Computed values

CdCu2PbTe4 (space group I-42m) was studied in r2SCAN, where its V/N equals 31 A^3/atom.
HgSSi (space group Pmn21) was studied in SCAN+rVV10, where its V/N equals 22 A^3/atom.
GaInS3 (space group Cmc21) ((010) in-plane biaxial strain of +0.75%) was studied in PET-OMat-S+D3(BJ) (machine-learned potential), where its V/N equals 22 A^3/atom.
Ga2Al2PAs3 (space group Fmm2) (+1.5% biaxial strain in the (001) plane) was studied in GFN1-xTB (tight binding), where its V/N equals 23 A^3/atom.
La2O3 (lanthanum oxide) (space group R-3c) was studied in HSE06, where its V/N equals 18 A^3/atom. When La2O3 (Ia-3) is measured, the volume is 18.62 Å³/atom (diffraction).
Within r2SCAN, LiPtSnY (space group F-43m) is found to have a V/N of 19 A^3/atom.
Within PBEsol, Ba2Hf3S8 (space group C2/m) is found to have a V/N of 26 A^3/atom.
Ir2MoTi3 (space group Cmmm) ((001) in-plane biaxial strain of -0.5%) was studied in HSE06, where its V/N equals 15 A^3/atom.
Hf2In2N (space group R-3m) was studied in r2SCAN+SOC, where its V/N equals 19 A^3/atom.
PtRhW (space group Imm2) was studied in PET-OMAD-S (machine-learned potential), where its V/N equals 15 A^3/atom.
B3 aluminum arsenide ((110) in-plane biaxial strain of +0.75%) was studied in rSCAN, where its V/N equals 23 A^3/atom. Measurements on unstrained AlAs (F-43m) find a volume of 22.67 Å³/atom (diffraction).
Within rVV10, Hf2SnS5Te (space group P1) is found to have a V/N of 25 A^3/atom.